DFT results

In5NSb4 in R3m
functional: r²SCAN
calculated band gap: 0.00 eV

CS2 in Cmce
functional: HSE06+BSE
electron–hole binding energy of the lowest direct excitonic state: 3.015 eV
energy of the first bright exciton: 3.364 eV

PtCo2Ni9 in P4/mmm, at 4 GPa
functional: r²SCAN
V/N: 10.9 A^3/atom

TaTi2S2Se4 in Cm, -1% biaxial strain in the (001) plane
functional: r²SCAN+D3(BJ)
calculated band gap: 0.00 eV

LaCuSe2 in P63/mmc
functional: HSE06
V/N: 33.6 A^3/atom
observed: LaCuSe2 (P21/c): volume 23.06 Å³/atom (diffraction)

Sr2CaMgCu4Sb4 in C2/m
functional: PET-OMat-S (machine-learned potential)
incompressibility: 46 GPa

ZrSi5N8 in F-43m, on the lattice of GeSi5N8
functional: GLLB-SC
hole effective mass mh* harmonically averaged over directions: 1.508 m_0

ordered Cs0.5Na0.5Br in P4/nmm
functional: HSE12s
calculated lowest direct bandgap: 5.295 eV

Pt2Al3 in P-3m1, +2% uniaxial strain along [11-20], other dimensions held
functional: PET-MAD-S 1.6 (machine-learned potential)
E_strain: 4.444 meV/atom
uniaxial tensile stress (negative in compression): 4.354 GPa

Ta3Cr3Ge2 in R32
functional: PBEsol
density of states within about 0.2 eV of the Fermi energy: 0.517 states/eV per atom

C4H8N10S8 in P-1
functional: r²SCAN+D4
formation enthalpy: 0.17 eV atom⁻¹

Co5PdNi2 in R3m
functional: EAM (force field)
Hill shear modulus: 61.34 GPa
E_Hill: 164.7 GPa
elastic tensor component C11: 278.0 GPa
elastic tensor component C12: 131.4 GPa
elastic tensor component C13: 111.9 GPa
elastic tensor component C33: 300.2 GPa

Ti3C2N in Immm
functional: LAK
remark: doubtful: it includes the strain energy of another functional's geometry
formation enthalpy: -1.28 eV atom⁻¹

Ga2Se2S in R3m
functional: sX-LDA
remark: doubtful: the cells may differ in a second way, such as a distortion that only some of them made, so their differences needn't come from the stated change
calculated band gap: 1.53 eV

wurtzite GeC, -0.75% biaxial strain in the (0001) plane
functional: PBEsol
remark: without LO-TO splitting
maximum zone-center phonon frequency (no LO-TO splitting): 760 cm⁻¹

Sc4AsSe3 in Cmmm
functional: HSE06
calculated band gap: 0.00 eV